Simulation summary

When NaNdTi2O6 in Pmn2_1 is calculated with r²SCAN (remark: 4f levels left out), the calculated electronic band gap is 2.74 eV.
We ran r²SCAN on CoBe2As in P4/nmm and found that its formation energy is 0.01 eV/atom.
We ran r2SCAN+rVV10 on BaAg2Bi2 in P21/m and found that its average volume per atom is 28.8 Å^3/atom.
We ran HSE06+D3 on ZrSe3 in P2_1/m and found that its average volume per atom is 22.4 Å^3/atom. Measurements on it find a volume of 23.89 Å³/atom (diffraction).
When 2H-TaTe2 in P63/mmc is calculated with r2SCAN+rVV10, the lowest principal plasma energy is 1.61 eV, the flat-surface solar absorptance is 66 %, the negative of the ratio of the real to the imaginary part of the permittivity at 633 nm is 0.00 and the power reflection coefficient at 633 nm is 32 %.
When Mg2Pd5Zn3 in Cmmm is calculated with phonons alone in r2SCAN, at 300 K, the mean free path of conduction electrons at room temperature with the r2SCAN meta-GGA is 29.6 nm.
When Ge3Si2O(PO4)6 in P-31c is calculated with r²SCAN, the average volume per atom is 12.6 Å^3/atom. In the lab, it shows a volume of 12.69 Å³/atom (diffraction).
When Na2TlSbSe3 in P2_13 is calculated with r2SCAN+rVV10, the density ρ is 5.31 g/cm3, the energy relative to the most stable decomposition products is -12 meV/atom and the atomization energy per atom is 3.03 eV/atom.